compound; symmetry; system; theory; volume per atom [Å³/atom]; observed
ZrGe2O6; C2/m; -; HSE; 10.8; -
La2CrVO6; #14; -; r²SCAN; 11.9; -
CsSnIO6; #149; -; r²SCAN; 18.4; -
LiRu4ZnP4; #123; -; r²SCAN; 14.5; -
VRe3Ru2; P-62m; -; r²SCAN; 14.1; -
FeBr3; #1; -; GGA-PBE; 39.5; -
Na3Mg2NbO6; #12; -; r²SCAN; 10.9; -
Ti3Ta6C7Br2; #156; -; r²SCAN; 13.1; -
VP2O7; #24; -; r2SCAN+U; 12.9; VP2O7 (P21): volume = 12.38 Å³/atom (diffraction)
TlAuI2; Pnnm; -; HSE; 46.0; -
CsFe2O4; #82; -; r2SCAN+U; 19.2; -
Nb5SiB3; #140; -; GGA-PBE; 13.5; -
KEuOs4P4; #123; -; r²SCAN; 19.0; -
Ra2SnBr3Cl3; #14; -; HSEsol; 31.1; -
Ti2MnCo2Sb3; #144; -; r²SCAN; 18.4; -
SrP4O11; #1; -; r²SCAN; 15.1; -
CaFeH4; #63; -; GGA-PBEsol; 8.0; -
RbPF6; #194; -; r²SCAN; 14.8; -
WIrAl2; #129; -; r²SCAN; 14.5; -
MnFeCr2O8; #51; -; r2SCAN+U; 12.5; -
NaMnPO4·H2O; #31; -; r2SCAN+U+rVV10; 10.4; -
LuZnSn2; #129; -; r²SCAN; 22.2; -
SnMo6S8 Chevrel phase; -; -; r²SCAN; 18.9; volume = 18.43 Å³/atom (diffraction)
FeNiSi; #194; -; r²SCAN; 11.2; -
RbPbSbF6; Imm2; -; r2SCAN+rVV10; 17.1; -
N2S6O4; #1; -; PBE+D3; 18.6; -
NiMnF4; #14; -; r2SCAN+U; 12.1; -
BaAg2SiS4; #23; -; r2SCAN+rVV10; 22.7; -
Cs2NaAgCl6; #139; no spin; r2SCAN+rVV10; 28.5; -
CsSrTaO4; #19; -; r²SCAN; 18.5; -
MnFeSiN3; #9; -; r²SCAN; 10.7; -
KAuI2; #140; -; r²SCAN; 40.3; -